DFT results

HfO2 in Pca21
functional: r2SCAN meta-GGA
theoretical widest gap near the Fermi level: 4.943 eV
theoretical gap between filled and empty levels: 4.943 eV
experiment: HfO2 (phase not stated): band gap = 5.68 eV

benitoite-type BaSi4O9, Bi_Si (6-fold site), 1-in-8 replacement
functional: r2SCAN meta-GGA
theoretical widest gap near the Fermi level: 3.598 eV
theoretical gap between filled and empty levels: 0.483 eV

Pt3Cs2Se4 in Fmmm, no. 69, P_Se, 1-in-16 replacement
functional: TASK
theoretical widest gap near the Fermi level: 1.391 eV
theoretical gap between filled and empty levels: 0.359 eV

H4CuBO4Cl in P4/n
functional: HSE06 hybrid DFT
remark: doubtful
theoretical widest gap near the Fermi level: 3.564 eV

tetragonal TiBaO3
functional: sX-LDA
theoretical widest gap near the Fermi level: 3.359 eV
theoretical gap between filled and empty levels: 3.359 eV
experiment: band gap = 3.3 eV (perovskite, approximate)

Cd2MgSSe2 in Cmc21, no. 36, Te_Se, 1-in-12 replacement
functional: SG4
theoretical widest gap near the Fermi level: 1.309 eV
theoretical gap between filled and empty levels: 1.309 eV

YSc3In2N6 in P2/m, neutral Sc vacancy (site 1 of 2), 24-atom cell
functional: HSE06 hybrid DFT
theoretical widest gap near the Fermi level: 1.277 eV
theoretical gap between filled and empty levels: 0.000 eV
net spin moment of the cell: 2.999 μB
largest spin moment on one atom: 0.403 μB

Cd5SSeTe3 in P1, In substituting for Cd (next to 1 S, 2 Se and 1 Te), 1 in 15
functional: HSE06 hybrid DFT
theoretical widest gap near the Fermi level: 0.821 eV
theoretical gap between filled and empty levels: 0.000 eV

Sn3HfO8 in Cm, no. 8, Vac_O[0] (site 6 of 8), supercell size: 36 atoms
functional: HSE06 hybrid DFT
theoretical widest gap near the Fermi level: 2.466 eV
theoretical gap between filled and empty levels: 2.466 eV

RuKTeO6 in P312, no. 149, Ru_i[0], supercell size: 27 atoms
functional: B1WC
remark: not the ground state
theoretical widest gap near the Fermi level: 1.087 eV
theoretical gap between filled and empty levels: 0.000 eV
net spin moment of the cell: 7 μB
largest spin moment on one atom: 1.499 μB

ScLaGeO5 in C2/c, no. 15
functional: HISS+SOC
theoretical widest gap near the Fermi level: 6.795 eV
theoretical gap between filled and empty levels: 6.795 eV

Sr2PbSnO6 in P21/c, neutral Sn vacancy, 40-atom cell
functional: DFT-LDA
theoretical widest gap near the Fermi level: 1.260 eV
theoretical gap between filled and empty levels: 0.000 eV

TiBa2O4 in P21/c, no. 14, Lu_Ba (8-fold site), 1-in-8 replacement
functional: r2SCAN+rVV10
theoretical widest gap near the Fermi level: 2.741 eV
theoretical gap between filled and empty levels: 0.748 eV

Al2Ga4AsSb5 in P1, no. 1
functional: HISS
theoretical widest gap near the Fermi level: 1.482 eV
theoretical gap between filled and empty levels: 1.482 eV

AgC4NH3I in P-1, no. 2, Vac_C[0] (site 4 of 4), supercell size: 60 atoms
functional: r2SCANh
theoretical widest gap near the Fermi level: 1.909 eV
theoretical gap between filled and empty levels: 1.909 eV
experiment: undoped AgC4NH3I (P-1): optical gap = 2.92 eV (powder, diffuse reflectance)

Ga2In2P3As in Fmm2, no. 42
functional: HSE06 hybrid DFT
theoretical widest gap near the Fermi level: 1.437 eV
theoretical gap between filled and empty levels: 1.437 eV